Calculated properties

| formula | symmetry | system | theory | remark | theoretical band gap [eV] | experiment |
|---|---|---|---|---|---|---|
| monoclinic Mg₂CdZnO₄ | No. 8 | (010)-oriented surface, 8.4 Å thin film | GGA-PBE | - | 1.6 | - |
| rock-salt cadmium oxide | - | (001)-oriented surface, 9.6 Å thin film | GGA-PBEsol | - | 0.0 | bulk CdO (Fm-3m): optical gap 2.1 eV (mostly optical gaps, may exceed electronic gap) |
| lonsdaleite silicon | - | - | GW (G₀W₀@PBE) | - | 0.9 | band gap 1.2 eV (4-layer polytype, optical transmission) |
| ZrSiO4 | I41/amd | (110) surface, 7.0 Å film | HSE06@PBE | - | 6.2 | bulk ZrSiO4 (body-centred tetragonal, I41/amd): band gap 6.5 eV (approximate experimental value) |
| monoclinic GeSiO₄ | No. 4 | (001)-oriented surface, 21.1 Å thin film | PBE+D3 | - | 2.9 | - |
| MoSeTe | R3m | sheet, 1 layer | DFT-LDA | - | 1.4 | - |
| Pb3CdTe4 | C2/m | - | GGA-PBE | - | 0.3 | - |
| LaTaO4 | C2/c | (010) surface, 5.7 Å film | PBE0@PBE | doubtful | 7.6 | - |
| Al3InN4 | Cmmm | - | HSE | - | 4.2 | - |
| tetragonal SrCaPCl | No. 123 | (110)-oriented surface, 9.1 Å thin film | PBEsol+D3(BJ) | - | 0.8 | - |
| wurtzite cadmium telluride | - | (101̄0)-oriented surface, 11.9 Å thin film | HSE06@PBE | - | 2.0 | CdTe (wurtzite, P63mc): band gap 1.53 eV (nanostructure, micro-photoluminescence) |
| orthorhombic Mn₂Co | No. 69 | (001)-oriented surface, 6.0 Å thin film | GGA-PBEsol | - | 0.0 | - |
| orthorhombic Ni₂AlAs | No. 31 | (100)-oriented surface, 5.3 Å thin film | GGA-PBE | - | 0.0 | - |
| monoclinic palladium diphosphide | No. 15 | (001)-oriented surface, 7.5 Å thin film | HSE | doubtful: the step to a band edge, which was taken from another method's bands, may not hold here | 0.0 | bulk PdP2 (C2/c): band gap 0.65 eV |
| rutile SnO2 | P42/mnm | (100) surface, 7.2 Å film | HSE06@PBE | - | 2.9 | SnO2 (P42/mnm): band gap 3.6 eV (n-type) |
| monoclinic Si₃C₂Ge | No. 5 | - | PBE+D3(BJ) | - | 0.0 | - |
| RhGe | - | (100) film, about 9 Å thick | r²SCAN | - | 0.0 | - |
| beta-NaFeO2-type magnesium silicon nitride | - | - | GLLB-SC | - | 6.5 | band gap 5.6 eV (wurtzite-type superstructure, orthorhombic, powder, X-ray absorption and emission spectroscopy) |
| Ga3SbS4 | I4/mmm | (100) surface, 11.0 Å film | GGA-PBE | - | 0.0 | - |
| rhombohedral Ga₂AlInO₆ | No. 146 | - | SCAN | - | 3.3 | - |
| antimony | - | (0001)-oriented slab, ~15 Å thick, outermost Sb replaced by Sn | HSE | - | 0.0 | - |
| monoclinic GeSi₂N₄ | No. 11 | (010)-oriented surface, 5.9 Å thin film | PBE0@PBE | - | 3.6 | - |
| monoclinic HfWN₂O₂ | No. 7 | - | HSE06@PBE | - | 2.0 | - |
| NaSbTe2 | R-3m | (11-20) surface, 10.9 Å film | PBE0@PBE | - | 1.6 | bulk NaSbTe2 (alloy, Fm-3m): band gap 0.47 eV |